* C-type Gd2O3: r²SCAN0 computed direct gap Eg^dir 6.21 eV [experiment: Gd2O3 (C2/m): optical gap = 5.1 eV (roughly, at an unstated temperature, by electron energy-loss spectroscopy, on a thinned polycrystal)]
* Na2MnGe2Se6 (space group I4/mcm): HSE (remark: in its own antiferromagnetic order) magnetization M 0.0 μB/atom
* Heusler Ni2HfAl: revPBE+D3 cell volume per atom 14 A^3/atom
* hexagonal TaB2: r²SCANh c33 488 GPa, c44 227 GPa, c66 250 GPa
* gamma-CuBr: r²SCAN+D4 (remark: without LO-TO splitting) highest-frequency Γ mode without LO–TO splitting 139 cm-1 [experiment: highest zone-centre phonon = 135 cm⁻¹ (77 K, inelastic neutron scattering)]
* FeB-type MnB (space group Pnma): PBE+D3 cell volume per atom 8 A^3/atom [experiment: volume = 8.59 Å³/atom (300 K, diffraction)]
* cubic NiCr2O4: r²SCAN isotropic shear modulus 63.3 GPa, isotropic modulus of elasticity E 171 GPa, isotropic Poisson's ratio 0.349
* rhombohedral LiNbO3 (space group R3c): r²SCAN0 enthalpy of formation -2.8 eV/atom [experiment: formation enthalpy = -1365.2 kJ/mol, or -2.8299 eV/atom (hexagonal, 298 K)]
* cubic BaSnO3 (space group Pm-3m): HSE bulk modulus B 160 GPa [experiment: bulk modulus = 176 GPa (cubic perovskite, powder, 300 K, high-pressure synchrotron x-ray diffraction)]
* CaF2 (space group Fm-3m): r²SCAN+rVV10 static εr 7 [experiment: static permittivity = 6.7 (fluorite, 293 K)]
* alpha-Li2IrO3 (space group C2/m): HSEsol (remark: in its own antiferromagnetic order) magnetization M 0.0 μB/atom
* Pb2(VO)3(SeO3)5 (space group Pnma): B3LYP unit-cell parameter a 17.775 Å, cell parameter along the b axis 10.907 Å, unit cell dimension c 9.190 Å [experiment: a = 17.013, b = 10.71, c = 9.059 Å (293 K, diffraction, on the paper's own axes)]
* kesterite Cu2ZnGeS4: r²SCAN unit-cell parameter a 5.308 Å, unit cell dimension c 10.526 Å [experiment: a = 5.342, c = 10.51 Å (X-ray diffraction)]
* BaCuTeF (space group P4/nmm): vdW-DF3-opt2 unit-cell parameter a 4.414 Å, unit cell dimension c 9.252 Å [experiment: a = 4.43, c = 9.371 Å (cell quoted from ICSD entry 245624)]
* BaZnF4 (space group Cmc2_1): revPBE c33 67.2 GPa, c44 12.1 GPa, c66 22.9 GPa
* L12 LuPt3 (space group Pm-3m): B3LYP magnetization M 0.0 μB/atom
* Na2Ti6O13 (space group C2/m): HSE06+D3 cell volume per atom 12 A^3/atom [experiment: volume = 12.20 Å³/atom (diffraction)]
* vacancy-ordered double perovskite Cs2SnI6: HSE06+D3 cell volume per atom 42 A^3/atom [experiment: volume = 43.67 Å³/atom (293 K, diffraction)]
* cristobalite-type BPO4 (space group I-4): HSE optical permittivity ε_opt 2.45 [experiment: electronic permittivity = 2.7 (tetragonal I-4, single crystal, in the basal plane, 300 K, FTIR reflectivity)]
* Li2EuGeS4 (space group I-42m): HSE06+D3 (remark: in its own antiferromagnetic order) magnetization M 0.0 μB/atom
* cubic Fe3O4: revPBE cell volume per atom 11 A^3/atom [experiment: volume = 10.49 Å³/atom (diffraction)]
* defect chalcopyrite CdGa2S4: rev-vdW-DF2 unit-cell parameter a 5.556 Å, unit cell dimension c 10.262 Å [experiment: a = 5.577, c = 10.08 Å (thiogallate)]
* Bi3FeMo2O12 (space group C2/c): r²SCAN+rVV10 cell volume per atom 14 A^3/atom
* orthorhombic LaGaO3: optB88-vdW enthalpy of formation -2.9 eV/atom
* double perovskite La2MgTiO6, geometry: r2SCAN: DD-r²SCANH with spin-orbit coupling computed direct gap Eg^dir 5.60 eV
* Hg3AsS4Cl (space group P63mc): BEEF-vdW unit-cell parameter a 7.643 Å, unit cell dimension c 9.870 Å [experiment: a = 7.451, c = 9.003 Å (hexagonal)]
* tetragonal SrC2 (space group I4/mmm): HSE06+D3 computed Eg 2.8 eV
* zabuyelite (Li2CO3): revPBE enthalpy of formation -1.8 eV/atom [experiment: formation enthalpy = -1215.9 kJ/mol (298 K)]
* BaCuSeF (space group P4/nmm): RPBE cell volume per atom 22 A^3/atom
* SrFe2As2 (space group I4/mmm): HSEsol (remark: without LO-TO splitting) highest-frequency Γ mode without LO–TO splitting 259 cm-1 [experiment: highest zone-centre phonon = 264 cm⁻¹ (tetragonal ThCr2Si2 type, 300 K, polarized Raman scattering)]
* zircon-type HoVO4: PBE+D3 isotropic shear modulus 52.0 GPa, isotropic modulus of elasticity E 139 GPa, isotropic Poisson's ratio 0.334, c11 255 GPa, c12 50.4 GPa, c13 86.9 GPa [experiment: C11 = 246.4 GPa]
* γ'-Bi2MoO6: PBE+D3 (remark: D3 may have made this false) optical permittivity ε_opt 5.64